Simulation summary

Compound  Symmetry  Case  Functional  Remark  Result  experiment
BST50  P4mm, no. 99  +1.5% equibiaxial strain in (001)  PBE0  -  computed electronic band gap 3.97 eV  Ba0.5Sr0.5TiO3 (alloy, Pm-3m): optical gap 3.05 eV (film, spin-coated at 5500 rpm on Si(100), annealed 850 C, reflectance Tauc plot)
Al4P2AsSb  Pm, no. 6  -  r2SCAN  doubtful  average electron effective mass 0.31 mₑ  -
CoGe2  Cmce  +0.5% biaxial strain in the (001) plane  PBEsol  -  unit cell dimension a 10.82 Å; cell parameter along the b axis 5.615 Å; length of lattice vector c 5.570 Å; crystallographic density Dx 8.013 g/cc; average distance from each atom to its closest neighbor 2.446 Å; shortest center-to-vertex distance in the Co coordination polyhedron 2.443 Å  unstrained CoGe2 (face-centered orthorhombic): density 7.5 g/cm³
Cd4P6ICl  C2, no. 5  +1.6% equibiaxial strain in (010)  PBE  -  hole effective mass (harmonic mean over directions) 0.555 mₑ; strain energy per atom 2.336 meV per atom; average in-plane normal stress (+ tensile, − compressive) 1.103 GPa  -
CaCu5-type LaCo5  -  under 3 GPa pressure  PBEsol  -  average DOS within approximately ±0.2 eV of the Fermi level 1.557 states/eV per atom; spin polarisation in the vicinity of the Fermi level -78.32 %; max. atomic spin moment ms 1.423 Bohr magnetons  LaCo5 (P6/mmm) at ambient pressure: ordered moment 1.76 μB (for Co, 293 K, time-of-flight neutron powder diffraction)
MgHfTa2  Pmm2, no. 25  under 8 GPa pressure  SCAN  -  average DOS within approximately ±0.2 eV of the Fermi level 0.865 states/eV per atom  -
NiZn2O3  Cm  -  rigid-ion Morse (force field)  not the ground state  incompressibility 149 GPa  -
MnCoP  P-62m, no. 189  +1.2% equibiaxial strain in (0001)  PBE  -  volume 11.5 A^3/atom  unstrained MnCoP (Pnma): volume 11.63 Å³/atom (diffraction)
Al6NP3Sb2  P3m1, no. 156  -  PET-OMAD-S (machine-learned potential)  without LO-TO splitting  highest optical phonon frequency at Γ 693 cm-1  -
Mn2InB2  Cmmm, no. 65  -  SevenNet-l3i5 (machine-learned potential)  -  volume 10.7 A^3/atom  -
Mn3Ga  Pm, no. 6  -0.75% equibiaxial strain in (001)  PBE  -  net spin moment 0.00 μB per atom  unstrained Mn3Ga (D022, I4/mmm): saturation moment per atom 0.26 μB
InGaN2  P3m1, no. 156  -3% equibiaxial strain in (11-20)  WC  -  computed min. direct gap 0.242 eV  In0.5Ga0.5N (alloy, wurtzite, P63mc): band gap 1.75 eV (film, 295 K, optical absorption)
calcium titanate  Amm2, no. 38  -  r2SCAN  -  formation energy per atom -3.39 eV atom⁻¹  CaTiO3 (Pnma): formation enthalpy -1660.6 kJ/mol (298 K)
B2 NbRu  Pm-3m, no. 221  -  PBE  -  volume 15.9 A^3/atom  volume 16.14 Å³/atom (diffraction)
SnMoS2Se2  P3m1, no. 156  (0001) in-plane biaxial strain of +1.6%, no out-of-plane cell relaxation  PBE+D3(BJ)  -  average distance from each atom to its closest neighbor 2.567 Å; shortest center-to-vertex distance in the S coordination polyhedron 2.478 Å; distance from sulfur to the furthest atom in its first coordination sphere 2.585 Å  -
Ge4S3Se5  C2, no. 5  +2% equibiaxial strain in (001)  optB88-vdW  -  hole effective mass (harmonic mean over directions) 1.803 mₑ; strain energy per atom 3.948 meV per atom; average in-plane normal stress (+ tensile, − compressive) 1.134 GPa  -
W2Co2CS  Pmn21, no. 31  -  PBE  -  unit cell dimension a 3.914 Å; cell parameter along the b axis 5.239 Å; length of lattice vector c 6.769 Å; crystallographic density Dx 12.67 g/cc; average distance from each atom to its closest neighbor 2.031 Å  -
10H-ZnS  P63mc  +1% biaxial strain in the (0001) plane  PBEsol  -  hole effective mass (harmonic mean over directions) 0.359 mₑ  unstrained ZnS (phase not stated): hole mass 0.58 m_e (300 K, zincblende and wurtzite not distinguished)
atokite (Pd3Sn)  -  -0.5% [111] uniaxial strain  PBE  -  volume 16.8 A^3/atom  unstrained Pd3Sn (Pm-3m): volume 15.71 Å³/atom (diffraction)
InBAl2Sb4  Pmm2  -  PET-OMAD-S (machine-learned potential)  -  volume 27.0 A^3/atom  -
gallium(II) sulfide  P63mc, no. 186  -  rVV10  -  computed electronic band gap 1.40 eV  GaS (beta polytype, hexagonal, P63/mmc): band gap 2.59 eV (77 K)
Ru2RhNiAl4  R-3m, no. 166  -  PBE  -  formation energy per atom -0.81 eV atom⁻¹  -
Sn4SiGe5  Imm2, no. 44  -  LDA  -  volume 25.9 A^3/atom  -
SnGeO3  C2/m, no. 12  +0.75% equibiaxial strain in (001)  r2SCAN+D3(BJ)  -  hole effective mass (harmonic mean over directions) 0.443 mₑ  -